Computed values

compound; space group; experiment; theory; E_f [eV atom⁻¹]
silver monofluoride (AgF); R-3m; AgF (Fm-3m): formation enthalpy -202.9 kJ/mol (298 K); r2SCAN; -1.15
KCoO2; C2/c; -; r²SCAN+U; -1.30
K2LiAs3Te3O18; P321; -; r²SCAN+rVV10; -1.43
Tl4HgSe3; Ibam; -; r²SCAN+rVV10; -0.37
K3Sc2V2F13; I4/mmm; -; r²SCAN+U; -3.54
Hf2Zr2In; Cmmm; -; r2SCAN; -0.16
LiTi4MoAl4; P4/m; -; r2SCAN; -0.25
LiAlF4; I-4m2; -; r2SCAN; -3.63
RuCuZn2; Fm-3m; -; r2SCAN; -0.05
NiMnMoO6; P312; -; r²SCAN+U; -1.69
TlNO2; Amm2; TlNO2 (cubic, Pm-3m): formation enthalpy -142 kJ/mol (298 K); r²SCAN+rVV10; -0.46
LiRu2O4; Fd-3m; -; r2SCAN; -1.34
Cu3V4S8; Cm; -; r2SCAN; -0.92
ZrIrBi; F-43m; -; r²SCAN+D4; -0.78
Li3Zn2SbO6; C2/m; -; r2SCAN; -1.88
Ta5Nb5B7C3; Amm2; -; PBE; -0.72
MgMn2Co4Zn; P4/mmm; -; r2SCAN; 0.09
TbHfF7; P21/m; -; PBE; -3.94
HoPt2Ge; P63/mmc; -; PBE; -0.97
BaCa3As2O; I4mm; -; r²SCAN+rVV10; -1.98
MoO3; Pm; MoO3 (Pnma): formation enthalpy -745.3 kJ/mol (298 K, Kubaschewski thermochemical tables); r²SCAN+U+rVV10; -1.83
FeH(OH)F2·H2O; C2/m; -; r²SCAN+rVV10; -1.47
SrCa3S4; Pm-3m; -; HSEsol; -2.35
Ni21Be2B6; Fm-3m; -; r2SCAN; -0.23
HfVCoAl; F-43m; -; PBE; -0.27
VMnBe4; P-3m1; -; r2SCAN; -0.29
ScPdPtGa; F-43m; -; PBE; -0.93
BaNdRu2O6; P4/mmm; -; PBE; -1.84
Pd2PtCu; Cmmm; -; PBEsol; -0.10
chromic oxide (Cr2O3); R-3; Cr2O3 (hexagonal, R-3c): formation enthalpy -2.339 eV/atom (298 K); r²SCAN+U; -2.25
fluorite-type europous chloride; -; EuCl2 (orthorhombic, Pnma): formation enthalpy -812 kJ/mol; r²SCAN+rVV10; -2.81
Ba2YAlO5; P21/m; -; r2SCAN; -3.35